At the HSE06 level, Sr2Zn2As3 (C2/m) shows a calculated least direct gap of 0.74 eV, a calculated band gap with spin-orbit coupling of 0.65 eV, a density of 5.20 g/cm³ and an energy above competing phases of 3 meV/atom. At the HSE06 level, AgInTeSe (Cc) shows a calculated least direct gap of 0.92 eV. At the r2SCAN+U level, MgCrSi4O10 (P4/ncc) shows a calculated least direct gap of 3.57 eV. According to HSE06, 2H-tungsten(IV) sulfide (P63/mmc) has a calculated least direct gap of 2.24 eV and a calculated band gap with spin-orbit coupling of 1.52 eV. In experiments on it, the smallest direct gap is 1.97 eV (spectroscopic ellipsometry) and the band gap is 1.49 eV (scanning tunnelling spectroscopy). At the HSE06 level, Sc2OSe2 (C2/m) shows a calculated least direct gap of 2.48 eV. At the HSE06 level, Al5Sb3Te3 (Pmm2) shows a calculated least direct gap of 1.61 eV, a calculated band gap with spin-orbit coupling of 1.43 eV, a density of 4.30 g/cm³ and an energy above competing phases of 15 meV/atom. According to HSE06, CuAl3As2Te2 (P-4m2) has a calculated least direct gap of 1.59 eV, a calculated band gap with spin-orbit coupling of 1.44 eV, a density of 4.53 g/cm³ and an energy above competing phases of 17 meV/atom. According to PBE0, BiAl(BO3)2 (C2) has a calculated least direct gap of 6.68 eV, a density of 4.09 g/cm³ and an energy above competing phases of 9 meV/atom.